DFT results

* Mn1 Sb1 Sn1 (Fddd, #70): GGA-PBE formation energy from the elements 0.0 eV atom⁻¹
* sodalite-type magnesium monoxide: GGA-PBE (remark: without LO-TO splitting) ω_max(Γ) 671 1/cm; vs measured: MgO (rocksalt, Fm-3m): highest zone-centre phonon = 396 cm⁻¹ (single crystal, 300 K, infrared spectroscopic ellipsometry)
* PtReSe4 (P2/m): optB88-vdW atomic volume 22 Å³ per atom
* MgCd2SeTe2 (Cm), +3% uniaxial strain along [010]: GGA-PBEsol lowest Γ-point phonon frequency excluding acoustic modes (imaginary reported as negative) 40.16 1/cm
* hexagonal perovskite rubidium nickel trichloride, -1% equibiaxial strain in (0001): PET-OMat-S (machine-learned potential) (remark: without LO-TO splitting) ω_max(Γ) 272 1/cm
* rock-salt scandium monosulphide: DFT-LDA DOS within ~0.2 eV of E_F 0.492 states/eV per atom, ⟨v_F⟩ 7.644 10⁵ m/s, Voigt–Reuss–Hill shear modulus 62.69 GPa, modulus of elasticity (Hill average) 160.0 GPa, C11 293.8 GPa, C12 31.67 GPa
* Co1 Fe1 Pd1 (P3m1, #156), uniaxial strain ∥ [0001]: +2%: GGA-PBEsol atomic volume 12 Å³ per atom
* Li2MnO2 (Immm): HSE06 hybrid DFT (remark: not the ground state) total magnetic moment per atom 0.6 μB per atom
* Ge1 Pt2 Si1 Ti2 (P-4m2, #115), -0.75% equibiaxial strain in (001): PW91 elastic strain energy 1.185 meV/atom, avg. in-plane stress (+ = tension) -1.434 GPa
* w-boron nitride (P63mc, #186): GGA-PBE calculated bandgap energy 5.2 eV; vs measured: BN (phase not stated): band gap = 6.4 eV (300 K, indirect)
* InGa3TeSe3 (P3m1), +2% biaxial strain in the (0001) plane: PBE+D3(BJ) a 3.984 angstrom, unit-cell edge length c 16.04 angstrom, density ρ 5.185 g/cm³, ⟨d_NN⟩ 2.562 angstrom, shortest Se–neighbor distance in the first coordination shell 2.541 angstrom, longest Se bond length in the first coordination shell 2.547 angstrom
* C2 Hf1 Si1 (P63mc, #186): PET-OMAD-S (machine-learned potential) (remark: without LO-TO splitting) ω_max(Γ) 800 1/cm